DFT results

According to r2SCAN+D3(BJ), C15H15N3O2 in P-1, no. 2 (under an applied pressure of 1 GPa) has a reciprocal of the direction-averaged inverse hole effective mass of 2.420 mₑ.
According to r2SCAN+D3(BJ), MgTe in R-3m has a reciprocal of the direction-averaged inverse hole effective mass of 0.512 mₑ, a G_H of 8.93 GPa, a modulus of elasticity (Hill average) of 23.42 GPa, a C11 of 57.11 GPa and a C12 of 30.70 GPa.
According to HSE06+D3, C6H8B2Te4 in P-1, no. 2 has a computed band gap of 2.4 eV.
According to HSE06 hybrid DFT, V2WSiGe5 in P1, no. 1 (-3.6% axial strain along [010] at fixed cross-section) has a DOS within ~0.2 eV of E_F of 0.269 states/eV per atom, an energy relative to the unstrained structure of 21.34 meV/atom and a uniaxial tensile stress (negative in compression) of -13.99 GPa.
At the HSE06+BSE level, sodium oxide (Na2O) in Pnma, no. 62 shows a median photon energy hν for optical transitions of 5.436 eV.
According to rVV10, Pb2Bi2S3Po2 in P-3m1, no. 164 (remark: doubtful: the gap is so narrow that the bands may be inverted) has an effective mass of electrons of 0.07 mₑ.
At the OFR2 level, Co8NiAg in P3m1, no. 156 (+3% (11-20) biaxial strain) shows a magnetic moment per atom of 1.4 μB/atom.
At the MACE-MPA-0 (machine-learned potential) level, MgCd2S2Se in I4mm, no. 107 shows a formation enthalpy of -0.8 eV/atom.
According to MACE-MPA-0 (machine-learned potential), LuMnAl in Imma, no. 74 has a frequency of the lowest Γ-point optical mode (negative values denote imaginary frequencies) of 68.82 cm^-1.
According to r2SCAN+rVV10, Ga2Hf2O7 in C2/m has a V/N of 12 Å3/atom.
At the MACE-MPA-0 (machine-learned potential) level, Co6RuNi in Pmm2, no. 25 shows a formation enthalpy of 0.1 eV/atom.
According to LDA (VWN)+SOC, YAu2Al in Fm-3m, no. 225 has a DOS within ~0.2 eV of E_F of 0.422 states/eV per atom.
According to SevenNet-0 (machine-learned potential), LaY3Zn3Ga in R-3m, no. 166 (R-3m atomic arrangement with 50% mixed pairs) has a V/N of 24 Å3/atom.
According to HSE06 hybrid DFT, Cs3NaTe4 in Immm (+0.8% uniaxial strain along [001]) has a computed minimum direct band gap of 1.578 eV, an energy relative to the unstrained structure of 0.202 meV/atom and a uniaxial tensile stress (negative in compression) of 0.168 GPa.
According to GGA-PBEsol, PbSbAsO6 in P312, no. 149 has a computed band gap of 2.0 eV.
In the lab, unstrained CsSn2Br5 (I4/mcm) shows an optical gap of 3.3 eV (powder, diffuse reflectance). According to HSE06 hybrid DFT, CsSn2Br5 in I4/mcm, no. 140 (under uniaxial strain of -1.5% in the [110] direction) has a computed band gap of 3.2 eV.